DFT results

compound & space group & case & functional & remark & result & experiment \\
\hline
HfCoGa & No. 189 & -4.5% equibiaxial strain in (10-10), other strain components zero & LDA & - & density of states within about 0.2 eV of the Fermi level 0.633 states/eV per atom & - \\
Sr2Fe2OS2F2 & I4/mmm & - & revTPSS & - & density of states within about 0.2 eV of the Fermi level 0.323 states/eV per atom; spin polarisation near the Fermi level -53.56 %; largest spin moment on one atom 3.445 μB & ordered moment 3.3 μB (for Fe, give or take 0.1, taking the structure to be a non-collinear two-k one, at 12 to 20 K, by neutron diffraction, on a powder) \\
ordered Cd0.25Zn0.75O & No. 123 & - & GGA-PBE & doubtful & density of states within about 0.2 eV of the Fermi level 0.010 states/eV per atom & - \\
Mg2Bi & No. 191 & - & LDA & doubtful & density of states within about 0.2 eV of the Fermi level 0.553 states/eV per atom; mean Fermi velocity 8.800 10⁵ m/s & - \\
ScNbPTe2 & R3m & - & r2SCAN+rVV10 & - & density of states within about 0.2 eV of the Fermi level 0.638 states/eV per atom & - \\
zinc silicon arsenide & No. 160 & - & PBEsol+D3(BJ) & - & density of states within about 0.2 eV of the Fermi level 0.158 states/eV per atom; mean Fermi velocity 4.287 10⁵ m/s & - \\
AlMoN2 & No. 164 & - & GGA-PBEsol & - & density of states within about 0.2 eV of the Fermi level 0.280 states/eV per atom; mean Fermi velocity 6.473 10⁵ m/s & - \\
MoReTe4 & P-6m2 & - & r2SCAN+rVV10 & - & density of states within about 0.2 eV of the Fermi level 0.322 states/eV per atom; spin polarisation near the Fermi level 76.83 %; largest spin moment on one atom 1.000 μB & - \\
LaAl2Ge2 & No. 164 & -0.75% equibiaxial strain in (0001) & GGA-PBE & - & density of states within about 0.2 eV of the Fermi level 0.376 states/eV per atom; energy relative to the unstrained cell 0.798 meV/atom; mean in-plane stress, positive in tension -0.764 GPa & - \\
RuIrO4 & No. 65 & -2.4% equibiaxial strain in (010) & GGA-PBEsol & - & density of states within about 0.2 eV of the Fermi level 0.454 states/eV per atom; energy relative to the unstrained cell 29.79 meV/atom; mean in-plane stress, positive in tension -19.67 GPa & - \\
zirconium carbosulfide MAX phase & No. 194 & - & r²SCAN & - & density of states within about 0.2 eV of the Fermi level 0.206 states/eV per atom & - \\
niobium phosphide & No. 225 & - & LDA & - & density of states within about 0.2 eV of the Fermi level 0.758 states/eV per atom & - \\
ZrTi2N2O & I4mm & +1.5% biaxial strain in the (100) plane, other dimensions held & r²SCAN & - & density of states within about 0.2 eV of the Fermi level 0.488 states/eV per atom; energy relative to the unstrained cell 7.993 meV/atom; mean in-plane stress, positive in tension 7.770 GPa & - \\
NbTiSi2 & No. 47 & - & revPBE & - & density of states within about 0.2 eV of the Fermi level 0.602 states/eV per atom; mean Fermi velocity 4.511 10⁵ m/s & - \\
Hf2CuAl & No. 156 & - & r²SCAN & - & density of states within about 0.2 eV of the Fermi level 0.557 states/eV per atom; mean Fermi velocity 3.530 10⁵ m/s & - \\
Ag2In & No. 8 & +2.4% equibiaxial strain in (001), other strain components zero & GGA-PBE & - & density of states within about 0.2 eV of the Fermi level 0.267 states/eV per atom; energy relative to the unstrained cell 10.18 meV/atom; mean in-plane stress, positive in tension 3.183 GPa & - \\
ordered Cd0.1Zn0.9 & No. 38 & +1.5% equibiaxial strain in (001) & WC & doubtful: the k-mesh, or the interpolation on it, may be too coarse & density of states within about 0.2 eV of the Fermi level 0.251 states/eV per atom & - \\
Pb2RuTaO6 & No. 25 & - & GGA-PBEsol & - & density of states within about 0.2 eV of the Fermi level 0.378 states/eV per atom; spin polarisation near the Fermi level -22.17 %; largest spin moment on one atom 0.448 μB & - \\
Mo2SbS2 & No. 11 & -3% equibiaxial strain in (001), other strain components zero & r²SCAN & - & density of states within about 0.2 eV of the Fermi level 0.292 states/eV per atom & - \\
PtCoGeSi & No. 99 & - & GGA-PBE & - & density of states within about 0.2 eV of the Fermi level 0.554 states/eV per atom; mean Fermi velocity 3.318 10⁵ m/s & - \\
ferrous chloride & - & freestanding sheet & AM05 & - & density of states within about 0.2 eV of the Fermi level 0.804 states/eV per atom; spin polarisation near the Fermi level -100 %; mean in-plane Young's modulus of the sheet 40.20 N/m; largest spin moment on one atom 3.549 μB & - \\
SnWTe4 & No. 187 & - & revTPSS & - & density of states within about 0.2 eV of the Fermi level 0.379 states/eV per atom & - \\
B2 TiRu & - & uniaxially strained by -1.2% along [110] & PW91 & - & density of states within about 0.2 eV of the Fermi level 0.263 states/eV per atom; mean Fermi velocity 7.003 10⁵ m/s; energy relative to the unstrained cell 1.864 meV/atom; uniaxial stress, positive in tension -2.952 GPa & - \\
CoMnB2 & No. 38 & - & GGA-PBE & - & density of states within about 0.2 eV of the Fermi level 0.714 states/eV per atom; mean Fermi velocity 2.186 10⁵ m/s; spin polarisation near the Fermi level -36.80 %; largest spin moment on one atom 1.635 μB & - \\